Crystal & Symmetry & Case & Functional & Remark & Result & experimental value \\
\hline
cubic potassium hexachlororhenate(IV) & - & - & PET-OMat-S (machine-learned potential) & not the ground state & volume 28.3 Å3/atom & volume 26.64 Å³/atom (diffraction) \\
Li$_{2}$SbNbO$_{6}$ & Amm2 & - & MACE-MPA-0 (machine-learned potential) & - & lowest zone-center optical phonon frequency (negative if imaginary) 37.95 1/cm & - \\
HfMn$_{5}$O$_{6}$ & P$\bar{6}$ & - & PET-OMat-S (machine-learned potential) & not the ground state & incompressibility 122 GPa & - \\
Si$_{11}$C & Pm & +1% equibiaxial strain in (001), other strain components zero & r²SCAN & - & electronic density of states near the Fermi level (within about 0.4 eV) 0.042 states/eV per atom; strain energy E$_{s}$ 2.802 meV/atom; mean in-plane stress (negative in compression) 2.443 GPa & - \\
Sb$_{2}$SeTe$_{2}$ & - & 2D slab, uniaxial strain ε$_{xx}$ = +2%, x ∥ shortest lattice vector & PBEsol & - & CBM depth below vacuum 4.44 eV & - \\
TaVSe$_{5}$ & I4mm & - & CHGNet 0.3.0 (machine-learned potential) & - & volume 39.4 Å3/atom & - \\
PtPdSi2 & Pmc21 & - & SCAN & - & electronic density of states near the Fermi level (within about 0.2 eV) 0.242 states/eV per atom & - \\
ZrTa2WC4 & Cmmm & +2% biaxial strain in the (010) plane & PW91 & - & electronic density of states near the Fermi level (within about 0.2 eV) 0.326 states/eV per atom & - \\